Simulation summary

Crystal; Space group; Functional; Volume [Å³ per atom]; experiment
HfZr2; No. 191; DFT-LDA; 21.2; -
L12 TaRh3; No. 221; GGA-PBEsol; 14.3; volume = 14.38 Å³/atom (diffraction)
KAg2YCl6; No. 148; GGA-PBEsol; 28.9; -
LuGaF6; No. 148; HSE; 16.1; -